Computed values

compound & space group & system & method & cell volume per atom [A^3/atom] & measured \\
\hline
ordered Ta$_{0.5}$Nb$_{0.5}$SbO$_{5}$ & Amm2 & - & DFT (r2SCAN) & 17 & - \\
Pb$_{4}$SnSe$_{2}$Te$_{3}$ & R3m & - & PET-OMAD-S (machine-learned potential) & 31 & - \\
GaTiPt & P6$_{3}$/mmc & - & DFT-PBEsol & 15 & - \\
ordered Ba$_{0.5}$Sr$_{0.5}$Te & P4/mmm & +2% axial strain in the [001] direction & PET-OMat-S (machine-learned potential) & 42 & - \\
Hg$_{2}$LiBSe$_{4}$ & I-4 & biaxial ε$_{∥}$ = -1.5%, (001) plane & DFT (r2SCAN) & 23 & - \\
Mg$_{3}$SSe$_{2}$ & Immm & biaxial ε$_{∥}$ = +1%, (001) plane & SOGGA11 & 20 & - \\
ScAgCdTe$_{3}$ & P1 & - & DFT (r2SCAN) & 34 & - \\
Ga$_{2}$ZnMgSr & I-4m2 & - & rev-vdW-DF2 & 22 & - \\
RhNiIn2 & Fm-3m & - & DFT-PBEsol & 16 & - \\
Fe$_{2}$Pt$_{5}$Ni & I4/mmm & - & DFT-PBEsol & 14 & - \\
Be3Zn3S5Se & P3m1 & -1% biaxial strain in the (0001) plane & DFT-PBEsol & 17 & - \\
ordered GaP$_{0.25}$As$_{0.25}$Sb$_{0.5}$ & Pmm2 & -1.5% axial strain in the [010] direction & DFT (LDA) & 24 & - \\
SnNi & P2$_{1}$3 & - & AM05 & 16 & SnNi (P63/mmc): volume 18.18 Å³/atom (diffraction) \\
TiTa$_{3}$Zr$_{4}$Ge$_{4}$ & I-42m & - & DFT-PBEsol & 18 & - \\
Cu$_{6}$PdGe & P-6m2 & - & DFT (LDA) & 12 & - \\
ordered In$_{0.25}$Ga$_{0.75}$Te$_{0.75}$Se$_{0.25}$ & P3m1 & biaxial ε$_{∥}$ = +0.75%, (0001) plane & DFT (LDA) & 29 & - \\
NbAu4 & I4/m & -0.8% uniaxial strain along [001] & HSEsol & 17 & - \\
α-FeBiO$_{3}$ & - & biaxial ε$_{∥}$ = +1%, (10-10) plane & DFT-PBEsol & 12 & unstrained FeBiO3 (R3c): volume 12.36 Å³/atom (296 K, diffraction) \\
Mg$_{2}$CaLa$_{3}$ & P4/mmm & - & DFT (r2SCAN) & 34 & - \\
Cu$_{2}$SiS$_{3}$ & Cmc2$_{1}$ & -2% axial strain in the [100] direction & SevenNet-l3i5 (machine-learned potential) & 18 & - \\
Sc$_{2}$LaSi$_{3}$ & P4/mmm & - & DFT (LDA) & 19 & - \\
AlGaInSb$_{3}$ & Cc & - & DFT (r2SCAN) & 31 & - \\
ordered AlAs$_{0.5}$Sb$_{0.5}$ & P-4m2 & biaxial ε$_{∥}$ = -1.2%, (001) plane & PET-OMAD-S (machine-learned potential) & 26 & - \\
AlIn$_{3}$NAs$_{3}$ & Cm & - & PET-OMat-S (machine-learned potential) & 24 & - \\